Calculations on TiCu<sub>3</sub>O<sub>4</sub> (space group P2/m) (P = 1.5 GPa) with DFT (r2SCAN) yield a volume per atom of 11.4 Å³ per atom.
Calculations on a 2D sheet of HfPtS<sub>4</sub> with DFT (PBE) yield a computed E<sub>g</sub> of 0.92 eV.
With DFT (PBE), we obtain for Cs<sub>3</sub>NiPb<sub>4</sub> (space group Cmcm) a volume per atom of 41.4 Å³ per atom.
With DFT-LDA, we obtain for NiSi (space group Fm-3m) (remark: doubtful: it includes the strain energy of another functional's geometry) a total-energy difference E − E_Pnma of 564.2 meV/atom.
Calculations on Si3Ge2Sn (space group Imm2) (-2.4% uniaxial strain along [100], other dimensions held) with DFT-LDA yield a computed minimum direct energy gap of 0.195 eV.
Calculations on Cu<sub>3</sub>NbS<sub>4</sub> (space group P-43m) (in the Cu<sub>3</sub>VS<sub>4</sub> lattice) with DFT (PBEsol) yield a computed minimum direct energy gap of 2.045 eV.
Calculations on an atomically thin sheet of GeBiSbTe₄ (strained +1% along both in-plane axes) with DFT (PBE) yield a frequency of the lowest Γ-point optical mode (negative values denote imaginary frequencies) of 26.28 1/cm.
With optB88-vdW, we obtain for a 2D sheet of HfTiS<sub>4</sub> a computed E<sub>g</sub> of 0.50 eV.
Calculations on TiWO5 (space group Pmm2) with WC yield a DOS near E<sub>F</sub> (about ±0.4 eV) of 0.121 states/eV per atom.
Calculations on Tc<sub>2</sub>Al (space group I4/mmm) (-0.75% strain applied along the [001] axis) with DFT (PBEsol) (remark: without LO-TO splitting) yield a top zone-centre optical mode of 349 1/cm.
With DFT (PBE), we obtain for a sheet of WS2 (+2% biaxial strain in its plane) an ionisation energy of 5.58 eV.
Calculations on PtNiSi<sub>2</sub> (space group Pmn2<sub>1</sub>) with DFT (PBEsol) yield a lattice constant a of 3.499 Å, a lattice constant b of 5.340 Å, a lattice constant c of 5.755 Å, a theoretical density of 9.572 g/cc and an avg. NN distance r<sub>NN</sub> of 2.345 Å.
With GFN1-xTB (tight binding), we obtain for Ge<sub>3</sub>Si (space group R-3m) (+1% (0001) biaxial strain) an energy relative to the unstrained structure of 2.072 meV/atom and a mean in-plane stress (negative in compression) of 1.398 GPa.
With PET-OMat-S (machine-learned potential), we obtain for InGa<sub>7</sub>P<sub>8</sub> (space group P3m1) a volume per atom of 21.6 Å³ per atom.
With PET-OMat-S (machine-learned potential), we obtain for BAlP2 (space group P-4m2) a volume per atom of 16.0 Å³ per atom.
With MS2, we obtain for RuCoPtNi (space group Pmmm) (remark: doubtful: it includes the strain energy of another functional's geometry) a formation enthalpy of 0.02 eV per atom.
Calculations on cubic InP (space group F-43m) (-1.5% (001) biaxial strain) with Vashishta (force field) yield a volume per atom of 24.9 Å³ per atom. When unstrained InP (F-43m) is measured, the volume is 25.27 Å³/atom (diffraction).
With DFT (r2SCAN), we obtain for TiCr3N4 (space group Pm-3m) (remark: not the ground state) an elastic tensor component C<sub>44</sub> of 171.7 GPa, a largest atomic spin magnetic moment of 2.783 Bohr magnetons, a Poisson's ratio (Voigt–Reuss–Hill average) of 0.214, a v<sub>L</sub> (polycrystal) of 9.545 km/s, a v<sub>t</sub> (polycrystal) of 5.758 km/s and a Debye characteristic temperature from elastic data of 904.2 K.
With DFT (r2SCAN), we obtain for YScInN<sub>3</sub> (space group P3m1) a volume per atom of 12.9 Å³ per atom.
Calculations on Cd<sub>3</sub>Al (space group P4/mmm) (in the Ga<sub>3</sub>Al lattice) with PBE+SOC yield a DOS near E<sub>F</sub> (about ±0.2 eV) of 0.367 states/eV per atom.
With revPBE, we obtain for Ga<sub>4</sub>TeSe<sub>2</sub>S (space group Cm) an electron band mass of 1.48 m_0.
Calculations on KLiTa<sub>2</sub>O<sub>6</sub> (space group R3) (-1.5% (0001) biaxial strain) with DFT (PBEsol) yield a lattice constant a of 5.459 Å, a lattice constant c of 13.97 Å, a theoretical density of 6.964 g/cc, an avg. NN distance r<sub>NN</sub> of 2.014 Å, a minimum first-shell distance around O of 1.925 Å and a d<sub>max</sub> from O to its first coordination shell of 2.148 Å.
With BLYP, we obtain for Pd<sub>3</sub>Nb<sub>2</sub>Se<sub>8</sub> (space group Pbam) an electron band mass of 0.60 m_0.
With DFT (PBE), we obtain for PdPtSbBi (space group P3m1) a DOS near E<sub>F</sub> (about ±0.2 eV) of 0.555 states/eV per atom and an average band velocity magnitude at E<sub>F</sub> of 7.007 10⁵ m/s.